First-principles data

GGA-PBEsol run on LiUFe4As4 (Cmmm) (remark: doubtful) finished: net magnetic moment = 0.16 μB/atom
G0W0+BSE run on Cs2 F6 Si1 (Fm-3m) finished: binding energy of the lowest direct exciton = 1.655 eV, refractive index at 589 nm with excitons = 1.423; vs experiment: refractive index 1.39 (at 589.3 nm)
GGA-PBEsol run on Zn4ScGaO7 (P63/mmc) finished: elastic constant C33 = 262.8 GPa, elastic constant C44 = 45.19 GPa, Poisson's ratio (Hill average) = 0.351, longitudinal speed of sound in a polycrystal = 6.583 km/s, transverse speed of sound in a polycrystal = 3.157 km/s, elastic Debye temperature = 467.4 K
r²SCAN run on Mo1 Sn2 (Fddd) finished: volume = 20.9 Å³/atom
r²SCAN+D3(BJ) run on Hf2 Se7 Te1 Zr2 (Cm), -1% uniaxial deformation along [001] finished: energy relative to the unstrained cell = 0.896 meV/atom, uniaxial stress, positive in tension = -1.089 GPa
GGA-PBEsol run on Co2 Ir2 Ru3 (R-3m) finished: density = 14.86 g/cm³, mean distance to the nearest neighbour = 2.575 Å, lattice constant a = 2.647 Å, lattice constant c = 44.51 Å, mean distance from the Ir site to its 12 nearest neighbours = 2.648 Å
r²SCAN run on Os1 Pd4 Sc5 (P4/mmm) finished: bulk modulus = 129 GPa
EAM (force field) run on Fe1 Pd1 (Pmma) finished: bulk modulus = 168 GPa
GGA-PBEsol run on Mn5Ga2Al (I4/mmm) (remark: not the ground state; without LO-TO splitting) finished: highest zone-center phonon frequency = 380 cm-1
r²SCAN run on Hg2 Mg1 S1 Te2 (I-4m2), under biaxial strain of +1% in the (110) plane finished: energy relative to the unstrained cell = 0.726 meV/atom, mean in-plane stress, positive in tension = 0.373 GPa
HSE run on Cr6AgSe8 (R-3) finished: calculated band gap = 0.00 eV
MACE-MPA-0 (machine-learned potential) run on B2 Ca1 O4 (I4/m) finished: elastic constant C44 = 25.93 GPa, Poisson's ratio (Hill average) = 0.206, longitudinal speed of sound in a polycrystal = 6.700 km/s, transverse speed of sound in a polycrystal = 4.075 km/s, elastic Debye temperature = 612.0 K
vdW-DF2 run on MnCu4Hg5 (P4/mmm), +1.2% biaxial strain in the (001) plane finished: net magnetic moment = 0.38 μB/atom
r²SCAN run on NaPdAu3C6N6 (P312) finished: volume = 16.7 Å³/atom
HSE run on Cu3 Fr1 S2 (P-3m1) finished: calculated smallest direct gap = 3.201 eV, hole mass (harmonic mean over directions) = 0.834 m_e
r²SCAN+rVV10 run on NaLiCoS2 (Cm) finished: formation energy = -1.09 eV/atom